{"compound": "BiSbS3", "space_group": "#8", "method": "r2SCAN+D3(BJ)", "ΔHf [eV atom⁻¹]": -0.37}
{"compound": "In3AsSb2", "space_group": "#8", "method": "DFT-PBE", "unit-cell edge length a [Å]": 7.940, "b lattice parameter [Å]": 13.80, "unit-cell edge length c [Å]": 4.572}
{"compound": "ordered Hf0.5Ti0.5O2", "space_group": "#113", "system": "(100)-oriented surface, 4.7 Å film", "method": "DFT-PBE", "electron affinity χ [eV]": 4.15}
{"compound": "PbBr2", "space_group": "#164", "experiment": "PbBr2 (Pnma): volume = 30.32 Å³/atom (diffraction)", "method": "rev-vdW-DF2", "atomic volume [Å³/atom]": 35.5}
{"compound": "Mn2B", "space_group": "#140", "system": "(101)-oriented surface, 4.8 Å film", "method": "DFT-PBE", "remark": "doubtful", "work function Φ [eV]": 4.61}
{"compound": "CoFe", "space_group": "Pm-3m", "system": "(110) surface, 3.9 Å film", "method": "revPBE", "DOS within ~0.2 eV of EF [states/eV per atom]": 0.572, "degree of spin polarisation around EF [%]": -42.86, "largest local spin magnetic moment μ_spin [μB]": 2.763}
{"compound": "Bi3Al2Ga", "space_group": "#44", "system": "(010)-oriented surface, 6.7 Å film", "method": "DFT-r2SCAN", "average nearest-neighbour interatomic distance [Å]": 2.753, "slab thickness d between the centres of the outermost atoms [Å]": 5.057, "shortest interatomic distance [Å]": 2.742}
{"compound": "Ru2SrAs2", "space_group": "#139", "system": "(100)-oriented surface, 6.2 Å film", "method": "DFT-PBE", "remark": "doubtful: it includes the strain energy of another functional's geometry", "surface energy γ [J m⁻²]": 1.33}